[PBEsol] CdPbSe₂ (#166): volume per atom = 25.3 Å³ per atom
[HSE06] ZrI₄ (#13): theoretical band gap Eg = 2.56 eV
[HSE06] Pb6Se5Te (P3m1): theoretical band gap Eg = 1.42 eV
[GW (G0W0@LDA)] Mo₂S₃Se (#156), -1.5% biaxial strain parallel to (0001) (remark: doubtful): theoretical smallest direct gap = 2.004 eV
[PBEsol] AuIn2 (C2/m): volume per atom = 22.1 Å³ per atom; vs measured: AuIn2 (Fm-3m): volume 22.91 Å³/atom (diffraction)
[revPBE+D3(BJ)] Cd2ZnS3 (Imm2): theoretical band gap Eg = 1.44 eV
[r2SCAN] CaIn₂Si₂ (#99), -1% biaxial strain parallel to (001): unit-cell edge length a = 4.343 Å, unit cell dimension c = 7.283 Å, ρ_calc = 3.940 g/cm3, average nearest-neighbor distance = 2.781 Å, shortest bond length from Si to its first coordination sphere = 2.686 Å, longest Si–X distance (X = first-shell neighbor) = 3.187 Å
[PBE+D3(BJ)] Li₃Ag (#194): volume per atom = 15.6 Å³ per atom
[rev-vdW-DF2] MoAsBr (#187): ΔHf = -0.07 eV atom⁻¹
[rigid-ion Morse (force field)] SrZnSi2O6 (C2/c): softest optical mode frequency at q = 0 (negative if unstable) = 82.17 cm⁻¹
[HSE06@PBE] CsCNS (#62), +1% (001) biaxial strain, out-of-plane dimension fixed: theoretical band gap Eg = 5.41 eV
[r2SCAN] RuNiGe₂ (#31), external pressure of 5 GPa: longest Ni–X distance (X = first-shell neighbor) = 2.558 Å, relative volume variation = -2.633 %